DFT results

SnSSe, atomically thin sheet / HSE03 / calculated band gap 0.6 eV
SnGeSi10 (space group Cm, #8), -3% biaxial strain in the (100) plane / r²SCAN / longest distance from Sn to its first shell of neighbours 2.531 Å / strain normal to the (100) plane 1.322 %
silica (space group Ima2, #46) / GGA-PBEsol / volume 18 Å³/atom [observed: SiO2 (P3121): volume = 12.58 Å³/atom (diffraction)]
CdPbTe2 (space group P3m1, #156) / GGA-PBE / formation energy -0.3 eV/atom
WTaC2 (space group P3m1, #156), -2.4% uniaxial strain along [1-100] / GGA-PBE / density of states within about 0.2 eV of the Fermi level 0.634 states/eV per atom / mean Fermi velocity 3.266 10⁵ m/s / uniaxial stress, positive in tension -2.022 GPa
ilmenite-type sodium niobate / GGA-PBEsol / density 4.252 g/cm³ / mean distance to the nearest neighbour 1.986 Å / lattice constant a 5.330 Å / lattice constant c 15.61 Å / mean distance from the Nb site to its 6 nearest neighbours 2.005 Å [observed: a = 5.335, c = 15.611 Å (powder, Powder X-ray Rietveld refinement); NaNbO3 (orthorhombic, Pbcm): density = 4.55 g/cm³]
Hf2BiKO6 (space group Amm2, #38) / GGA-PBE / electron effective mass 1.09 m_e
NbZr2O6 (space group Immm, #71) / GGA-PBEsol / lattice constant a 3.562 Å / lattice constant b 5.008 Å / lattice constant c 10.69 Å / density 6.468 g/cm³ / mean distance to the nearest neighbour 2.161 Å
TaBiV2O10 (space group Pm) / GGA-PBE / volume 14 Å³/atom
Ca2BiTaO6 (space group I4/m) / r²SCAN / hole mass (harmonic mean over directions) 0.491 m_e
Sn3Ge2Si9 (space group R3m, #160) / PET-OMat-S (machine-learned potential) (remark: without LO-TO splitting) / highest zone-center phonon 485 cm-1
KNaO (space group F-43m, #216) / HSE06@PBE / calculated smallest direct gap 3.349 eV
Mn2NH (space group R-3m) / GGA-PBEsol / volume 7 Å³/atom
Ni2CoFe (space group R-3m, #166) / GGA-PBEsol / volume 11 Å³/atom
anatase hafnium oxide / MS2 / calculated band gap 4.6 eV [observed: HfO2 (phase not stated): band gap = 5.5 eV]
TiVTa2Si4 (space group Pmm2, #25) / SCAN / calculated band gap 0.0 eV
titanium ditelluride, atomically thin sheet / GGA-PBEsol / density of states within about 0.2 eV of the Fermi level 0.482 states/eV per atom
Co6NbTi (space group P4/mmm, #123), -2% uniaxial strain along [001] / SevenNet-0 (machine-learned potential) / volume 12 Å³/atom
Mo4SSeTe6 (space group P3m1, #156), -1.6% biaxial strain in the (0001) plane / r2SCAN+rVV10 / calculated band gap 0.3 eV
zinc indate (space group Pnma, #62), at 6 GPa / HSE06@PBE / calculated smallest direct gap 2.254 eV
MgZn7O8 (space group Pm), -0.8% biaxial strain in the (010) plane / GGA-PBE / volume 12 Å³/atom
TiSe2O6 (space group P21/c, #14) / PBE0+D3(BJ)-ATM / calculated smallest direct gap 4.794 eV
3C-aluminum nitride, +1.6% biaxial strain in the (110) plane / MEAM (force field) / volume 11 Å³/atom [observed: unstrained AlN (P63mc): volume = 10.43 Å³/atom (diffraction)]
WMo3S8 (space group Imm2, #44), -2% biaxial strain in the (010) plane / r2SCAN+D3(BJ) / energy relative to the unstrained cell 14.16 meV/atom / mean in-plane stress, positive in tension -6.371 GPa
SnBa2S4 (space group Ama2, #40) / GGA-PBE / electron effective mass 0.50 m_e
Sn2WS2Se4 (space group P3m1, #156) / rev-vdW-DF2 / density of states within about 0.2 eV of the Fermi level 0.217 states/eV per atom
Mo2WNbS8 (space group Pmm2, #25), +2.4% uniaxial strain along [100] / rev-vdW-DF2 / volume 18 Å³/atom
BSbO4 (space group I41/amd, #141) / GGA-PBEsol / calculated smallest direct gap 1.582 eV
In5Ga3Se8 (space group C2), on the lattice of In5Ga3Te8 / AM05 / calculated smallest direct gap 1.315 eV
GaInN2 (space group R-3m, #166), on the lattice of InAlN2 / GGA-PBEsol / mean distance to the nearest neighbour 2.150 Å / mean distance from the Ga site to its 6 nearest neighbours 2.114 Å
MoWS4 (space group P-6m2, #187) / DFT-LDA / formation energy -1.1 eV/atom
MnRuSn4 (space group I422) / GGA-PBE / volume 20 Å³/atom